formula; symmetry; system; method; remark; result; observed
vacancy-ordered double perovskite cesium tin(IV) chloride; No. 225; -; DFT-PBEsol; -; atomic volume 30.9 Å³ per atom; volume = 30.97 Å³/atom (diffraction)
InAlO3; No. 155; -; DFT-PBE; -; "elastic stiffness constant C33 285.1 GPa; elastic stiffness constant C44 75.57 GPa; Poisson's ratio (Hill) 0.304; longitudinal wave speed cL in a polycrystal 7.200 km/s; transverse sound velocity vt of the polycrystalline aggregate 3.822 km/s; Debye temperature from elastic constants 573.4 K"; -
mercuric bromide; -; sheet; DFT (r2SCAN); -; E_vac − E_CBM 4.76 eV; -
SnSi7C8; P3m1; -1% uniaxial strain along [0001]; DFT-PBEsol; -; calculated band gap 0.88 eV; -
orthorhombic tridymite (silica); No. 20; -; DFT-PBE; -; calculated Eg (direct) 5.540 eV; SiO2 (P42/mnm): optical gap = 8.75 eV (single crystal, 290 K, optical absorption threshold)
ordered In0.4Ga0.6N; No. 5; -3% uniaxial deformation along [010]; HSE06@PBE; -; calculated Eg (direct) 1.701 eV; In0.4Ga0.6N (alloy, P63mc): band gap = 2.05 eV (film, optical transmission)
NbW2ReS8; No. 25; -; DFT (LDA); -; near-Fermi-level density of states (DOS, window half-width ≈ 0.4 eV) 0.355 states/eV per atom; -
wurtzite gallium nitride; -; under biaxial strain of -3% in the (11-20) plane; DFT-PBEsol; -; "energy difference ΔE with respect to the unstrained lattice 24.68 meV atom⁻¹; half-trace of the in-plane stress tensor (compression negative) -11.49 GPa"; -
InAl2P3; Pmm2; -3.6% biaxial strain in the (010) plane; DFT-PBE; -; atomic volume 21.5 Å³ per atom; -
ceria (CeO2); Fm-3m; -; DFT-PBE; -; "lattice parameter a 5.464 Å; mass per unit volume 7.009 g/cm³; average nearest-neighbour interatomic distance 2.366 Å; shortest interatomic distance involving Ce 2.366 Å"; a = 5.411 Å (cerianite), density = 7.13 g/cm³ (298 K)
Ti2S2Te; No. 109; -; PET-OMat-S (machine-learned potential); -; E_f -0.91 eV atom⁻¹; -
Ni2Cu5; No. 166; under biaxial strain of +2.4% in the (0001) plane; MEAM (force field); -; atomic volume 11.9 Å³ per atom; -
BeTeO4; No. 82; -; DFT (r2SCAN); -; "Hill shear modulus 18.98 GPa; modulus of elasticity (Hill average) 45.05 GPa; elastic stiffness constant C11 57.64 GPa; elastic stiffness constant C12 -10.15 GPa; elastic stiffness constant C13 19.70 GPa"; -
wurtzite Si0.5Ge0.5; No. 186; -; GFN1-xTB (tight binding); -; "Hill shear modulus 38.09 GPa; modulus of elasticity (Hill average) 97.86 GPa; elastic stiffness constant C11 133.2 GPa; elastic stiffness constant C12 52.27 GPa; elastic stiffness constant C13 39.72 GPa; elastic stiffness constant C33 151.8 GPa"; -
TaNbC2; R-3m; +2.4% biaxial strain in the (0001) plane; DFT (LDA); -; "near-Fermi-level density of states (DOS, window half-width ≈ 0.2 eV) 0.364 states/eV per atom; mean Fermi speed 7.011 10⁵ m/s"; -
3C-SiC; F-43m; -1% biaxial strain in the (001) plane; PBE+D3; -; atomic volume 10.3 Å³ per atom; unstrained SiC (F-43m): volume = 10.35 Å³/atom (diffraction)
PI3; R-3; -1% uniaxial strain along [1-100]; MACE-MPA-0+D3(BJ) (machine-learned potential); doubtful: it relaxed to a cell whose proportions differ from the given one's by over 8%; "energy difference ΔE with respect to the unstrained lattice 0.426 meV atom⁻¹; longitudinal stress in uniaxial tension (+) or compression (−) -0.425 GPa"; -
MgCd2Mn3Te6; No. 123; external pressure of 3 GPa; SCAN; -; net spin moment 1.20 μ_B/atom; -
Cd2HgZnS4; No. 156; -; SevenNet-0 (machine-learned potential); without LO-TO splitting; highest Γ-point phonon frequency 290 cm-1; -
ScAlO3; R32; -; MACE-MPA-0 (machine-learned potential); -; atomic volume 10.3 Å³ per atom; ScAlO3 (Pnma): volume = 9.30 Å³/atom (diffraction)
D022 MoAl3; -; -; DFT (r2SCAN); -; frequency of the lowest Γ-point optical mode (negative values denote imaginary frequencies) 204.0 cm-1; -
La2MoO6; No. 162; -; HSE06@PBE; -; calculated band gap 3.45 eV; La2MoO6 (I-42m): band gap = 3.65 eV (powder, absorption edge from reflection spectrum)
Al2Ga2P3As; Pm; +1.6% uniaxial strain along [100], other dimensions held; DFT-PBEsol; -; "average nearest-neighbour interatomic distance 2.381 Å; shortest center-to-vertex distance in the Ga coordination polyhedron 2.374 Å; maximum first-shell Ga–neighbour separation r_max 2.471 Å"; -
MoRh; No. 166; under biaxial strain of +1% in the (0001) plane; WC; -; "near-Fermi-level density of states (DOS, window half-width ≈ 0.2 eV) 0.900 states/eV per atom; mean Fermi speed 6.006 10⁵ m/s"; -
Ni2InSb; P21; -; DFT (r2SCAN); doubtful: it includes the strain energy of another functional's geometry; E_f 0.01 eV atom⁻¹; -
LaReZn2; No. 123; -; RPBE; doubtful: it includes the strain energy of another functional's geometry; E_f 0.27 eV atom⁻¹; -
Y2Ni8GaAl; No. 65; under biaxial strain of +0.5% in the (010) plane; DFT-PBEsol; -; "near-Fermi-level density of states (DOS, window half-width ≈ 0.4 eV) 0.668 states/eV per atom; energy difference ΔE with respect to the unstrained lattice 0.618 meV atom⁻¹; half-trace of the in-plane stress tensor (compression negative) 1.415 GPa"; -
rock-salt silver chloride; -; -; DFT-PBE; -; harmonic average of the effective mass of holes over crystal directions 0.734 m_e; -
rhombohedral rubidium germanium iodide; -; -; DFT (r2SCAN); -; calculated Eg (direct) 1.029 eV; -
CdZnSe2; P3m1; +0.5% biaxial strain in the (0001) plane; B3PW91; -; calculated band gap 1.92 eV; unstrained CdZnSe2 (alloy, F-43m): band gap = 2.1 eV (experimental value quoted from Adachi's 2009 compilation)
Al6P5As; No. 8; in the unit cell of Ga6P5As; DFT-PBE; -; "average nearest-neighbour interatomic distance 2.328 Å; avg. NN distance at the Al site (4 neighbors) 2.446 Å"; -
Mo4SSe7; Cm; at 2 GPa; GFN1-xTB (tight binding); -; atomic volume 19.2 Å³ per atom; -